With DFT-PBE, we obtain for Zr3Te2S [R32] (+0.8% isotropic strain within the (0001) plane) an out-of-plane strain ε⊥ for the (0001) orientation of -0.627 %.
Calculations on a sheet of MoReS4 (-0.5% uniaxial strain along a shortest lattice vector) with MACE-MPA-0 (machine-learned potential) yield a strain energy per atom of 0.239 meV atom⁻¹ and a uniaxial stress (tension positive) of -0.511 N/m.
With DFT-PBE, we obtain for GeSi2O6 [C222] (+1% biaxial strain in the (001) plane) a strain energy per atom of 0.991 meV atom⁻¹ and a mean in-plane stress (negative in compression) of 1.073 GPa.
Calculations on Cs2CuF6 [Fm-3m] (-4.5% isotropic strain within the (001) plane) with PW91 yield a largest on-site spin moment of 0.455 Bohr magnetons, a strain energy per atom of 2.982 meV atom⁻¹ and a mean in-plane stress (negative in compression) of -0.985 GPa.
Calculations on LaAs [F-43m] with PBE+D3(BJ) yield a relative energy (rocksalt phase = 0) of 596.1 meV atom⁻¹.
Calculations on LaAlY2O6 [P3m1] with DFT-PBE yield a ΔEf of -3.10 eV per atom.
Calculations on CsZn2Al2 [I4/mmm] with PBE+D3(BJ) yield an average DOS within approximately ±0.2 eV of the Fermi level of 0.665 states/eV per atom.
With PBE+D3(BJ), we obtain for TiSSe [P3m1] a V/N of 19.3 Å³/atom.
With DFT-PBE, we obtain for TaWMo2Si8 [I-4m2] (+2% biaxial strain in the (001) plane) (remark: doubtful: the average over energy may be far from the value at the Fermi level itself, and can even change the other way) an average DOS within approximately ±0.4 eV of the Fermi level of 0.253 states/eV per atom.
Calculations on SrAlGe [P-6m2] with DFT-r2SCAN yield an average DOS within approximately ±0.2 eV of the Fermi level of 0.388 states/eV per atom and a Fermi velocity averaged over the Fermi surface of 6.180 10⁵ m/s.
Calculations on V2WMoS8 [P-6m2] with DFT (LDA) yield an average DOS within approximately ±0.4 eV of the Fermi level of 0.399 states/eV per atom and a largest on-site spin moment of 0.001 Bohr magnetons.
Calculations on Rb2KNi3F9 [P4/mmm] with PBE+U yield an a-axis lattice constant of 4.112 Å and a c of 12.32 Å.
With PET-MAD-S 1.6 (machine-learned potential), we obtain for HgAl3 [P-6m2] a minimum optical phonon frequency ω_min at the Γ point (imaginary modes negative) of 24.11 cm^-1.
Calculations on In2GaSb3 [P3m1] (+3% isotropic strain within the (0001) plane) with DFT-PBE (remark: doubtful) yield an average DOS within approximately ±0.2 eV of the Fermi level of 0.045 states/eV per atom.
With r²SCAN+rVV10, we obtain for HfPtSe2Te2 [P2/m] an average DOS within approximately ±0.2 eV of the Fermi level of 0.219 states/eV per atom.
Calculations on cubic SrNbO3 (+2.4% isotropic strain within the (001) plane) with DFT-PBEsol yield a V/N of 13.6 Å³/atom. Experimentally, unstrained SrNbO3 (Pnma) has a volume of 13.07 Å³/atom (diffraction).